Hf6Mn16Si7 (No. 225)
functional: DFT-PBE
formation energy per atom: -0.46 eV per atom

Li2TaNbO6 (R-3), at 5 GPa
functional: DFT-PBE
V/N: 10.5 Å³/atom

LaPd2Ge2 (No. 139), +6.75% [100]/[001] shear strain
functional: MS2
electronic density of states near the Fermi level (within about 0.2 eV): 0.531 states/eV per atom

cubic perovskite BaMoO3 (No. 221), +2% biaxial strain parallel to (110)
functional: vdW-DF-C09
E_strained − E_unstrained: 10.75 meV per atom
mean in-plane stress σ_∥ (positive = tensile): 6.463 GPa

VSi (Fm-3m)
functional: DFT-PBE
mass density: 4.500 g/cm3
average nearest-neighbor distance ⟨d_NN⟩: 2.443 Å
cell parameter a: 4.886 Å
⟨d_NN⟩ (Si site, 6-fold coordination): 2.443 Å

Zn3As2 (No. 224)
functional: DFT-PBEsol
V/N: 19.9 Å³/atom
experimental value: volume 19.61 Å³/atom (diffraction)

zinc-blende SiGe
functional: DFT-PBE
formation energy per atom: 0.04 eV per atom

BeAl (No. 166)
functional: MACE-MPA-0 (machine-learned potential)
relative total energy (P-6m2 phase taken as zero): -14.12 meV per atom

LiNiOS (No. 160), pressurized to 4 GPa
functional: DFT-PBEsol
cell parameter a: 3.009 Å
lattice parameter c: 16.08 Å
mass density: 4.493 g/cm3
average nearest-neighbor distance ⟨d_NN⟩: 2.036 Å
minimum distance from Ni to its nearest neighbors: 2.057 Å
distance from nickel to the furthest atom in its first coordination sphere: 2.173 Å

Fe3CoB4 (Pm), -1.2% uniaxial strain along [010]
functional: DFT-PBEsol
V/N: 7.7 Å³/atom

GeSe, 2D form, under an in-plane biaxial strain of +3%
functional: DFT-PBE
theoretical smallest valence-to-conduction band gap at the same k-point: 1.405 eV

Ba2TiSnO6 (No. 123)
functional: MS2
theoretical bandgap: 2.21 eV

Ga2TeSe, 2D form
functional: HSE06@PBE
remark: doubtful
IP: 5.58 eV

ZnF2 (Pbcn)
functional: DFT (LDA)
theoretical smallest valence-to-conduction band gap at the same k-point: 3.365 eV
experimental value: ZnF2 (P42/mnm): band gap 7.0 eV

Li3Sb (No. 123)
functional: DFT (LDA)
electronic density of states near the Fermi level (within about 0.2 eV): 0.458 states/eV per atom
⟨v_F⟩: 5.468 10⁵ m/s

Li3Cr2SbO6 (C2/m)
functional: DFT-r2SCAN
largest atomic spin magnetic moment: 3.660 μB

MgSn2O3 (No. 36)
functional: CHGNet 0.3.0 (machine-learned potential)
V/N: 17.6 Å³/atom

In3GaSe2S2 (P3m1), -1% biaxial strain in the (0001) plane
functional: PBE+D3(BJ)
theoretical bandgap: 0.76 eV

Fe3CoPdNi (No. 8), [001] axis strained uniaxially by +1.2%
functional: EAM (force field)
V/N: 12.1 Å³/atom

SrFe2HfO6 (R3), +1% biaxial strain in the (0001) plane
functional: mBJ
magnetic moment: 0.00 μB per atom

In3AlP4 (P-43m), -2.4% biaxial strain in the (001) plane
functional: WC
V/N: 23.4 Å³/atom

WMoN2 (No. 164)
functional: DFT-PBE
remark: without LO-TO splitting
highest-frequency Γ mode without LO–TO splitting: 598 cm-1

W3GeSi5 (Cm)
functional: PBE+SOC
electronic density of states near the Fermi level (within about 0.2 eV): 0.105 states/eV per atom

Mg14SnSb (Amm2), -0.8% biaxial strain in the (001) plane
functional: DFT-PBEsol
cell parameter a: 10.00 Å
b: 6.743 Å
lattice parameter c: 10.68 Å
mass density: 2.678 g/cm3
average nearest-neighbor distance ⟨d_NN⟩: 3.100 Å
minimum distance from Sn to its nearest neighbors: 3.107 Å